| formula | symmetry | theory | remark | result | measured |
|---|---|---|---|---|---|
| Ag(NH3)Br | P21/m, No. 11 | HSE06 | - | optical dielectric constant 3.45; n 1.86; birefringence Δn 0.069; reflectance R (hν < Eg) 0.090; clamped-ion polarisability 8.60 Å³ per formula unit | - |
| C6H12Cl2GeSe2 | Cmc21, No. 36 | r²SCAN and r²SCAN+rVV10 | - | optical dielectric constant 3.68; ionic contribution to the dielectric constant 2.28; n 1.92; birefringence Δn 0.464; reflectance R (hν < Eg) 0.099; clamped-ion polarisability 30.7 Å³ per formula unit | - |
| LiIrF6 | R-3 | r²SCAN and HSE06 | - | optical dielectric constant 2.50; ionic contribution to the dielectric constant 2.89; n 1.58; birefringence Δn 0.002; reflectance R (hν < Eg) 0.051; clamped-ion polarisability 7.82 Å³ per formula unit | - |
| Ag3ZnF6 | P21/c, No. 14 | r²SCAN and HSE06 | - | optical dielectric constant 3.19; ionic contribution to the dielectric constant 6.09; n 1.79; birefringence Δn 0.201; reflectance R (hν < Eg) 0.080; clamped-ion polarisability 13.7 Å³ per formula unit | - |
| SrScSi4N7 | P63mc | HSE06 | - | optical dielectric constant 4.69; n 2.17; birefringence Δn 0.002; reflectance R (hν < Eg) 0.136; clamped-ion polarisability 19.1 Å³ per formula unit | - |
| HfTa(AsO4)3 | R3c, No. 161 | HSE06 | - | optical dielectric constant 2.89; n 1.70; birefringence Δn 0.016; reflectance R (hν < Eg) 0.067; clamped-ion polarisability 25.9 Å³ per formula unit | - |
| TlGdTe2 | R-3m, No. 166 | HSE06 | - | optical dielectric constant 8.67; n 2.94; birefringence Δn 0.074; reflectance R (hν < Eg) 0.243; clamped-ion polarisability 23.8 Å³ per formula unit | - |
| KPO2F2 (potassium difluorophosphate) | Pnma, No. 62 | r2SCAN | - | optical dielectric constant 2.02; ionic contribution to the dielectric constant 3.03; n 1.42; birefringence Δn 0.035; reflectance R (hν < Eg) 0.030; clamped-ion polarisability 5.59 Å³ per formula unit | - |
| CaBiRuO6 | P-31c, No. 163 | HSE06 | - | optical dielectric constant 5.79; n 2.41; birefringence Δn 0.752; reflectance R (hν < Eg) 0.170; clamped-ion polarisability 18.1 Å³ per formula unit | - |
| defect chalcopyrite cadmium gallium telluride | I-4, No. 82 | r²SCAN and r²SCAN+rVV10 | - | optical dielectric constant 8.70; ionic contribution to the dielectric constant 2.73; n 2.95; birefringence Δn 0.025; reflectance R (hν < Eg) 0.244; clamped-ion polarisability 38.4 Å³ per formula unit | refractive index = 3 (spectroscopic ellipsometry) |
| In2S3 | Fddd | r2SCAN | - | optical dielectric constant 7.17; ionic contribution to the dielectric constant 17.4; n 2.68; birefringence Δn 0.050; reflectance R (hν < Eg) 0.208; clamped-ion polarisability 18.5 Å³ per formula unit | In2S3 (β, I41/amd): electronic permittivity = 6.5 (300 K, n-type); In2S3 (γ, P-3m1): refractive index = 3.06 (300 K, As-doped) |
| TlAgS | Pnma, No. 62 | r2SCAN | - | optical dielectric constant 10.5; ionic contribution to the dielectric constant 19.2; n 3.24; birefringence Δn 0.277; reflectance R (hν < Eg) 0.279; clamped-ion polarisability 13.2 Å³ per formula unit | - |
| BaCa3S4 | P63/mmc | r²SCAN and r²SCAN+rVV10 | - | optical dielectric constant 4.65; ionic contribution to the dielectric constant 6.16; n 2.16; birefringence Δn 0.043; reflectance R (hν < Eg) 0.134; clamped-ion polarisability 26.1 Å³ per formula unit | - |
| C7H3N2O6Rb | C2/c | HSE06 | - | optical dielectric constant 2.60; n 1.61; birefringence Δn 0.309; reflectance R (hν < Eg) 0.055; clamped-ion polarisability 18.8 Å³ per formula unit | - |
| Ti2V2O7 | C2/m, No. 12 | r²SCAN+U and HSE06 | has imaginary modes | optical dielectric constant 4.61; n 2.15; birefringence Δn 0.091; reflectance R (hν < Eg) 0.133; clamped-ion polarisability 17.4 Å³ per formula unit; maximum polar LO phonon wavenumber 1047 1/cm | - |
| Eu4OBr6 | P63mc, No. 186 | r²SCAN+rVV10 and HSE06 | - | optical dielectric constant 3.75; ionic contribution to the dielectric constant 4.73; n 1.94; birefringence Δn 0.019; reflectance R (hν < Eg) 0.102; clamped-ion polarisability 34.8 Å³ per formula unit | - |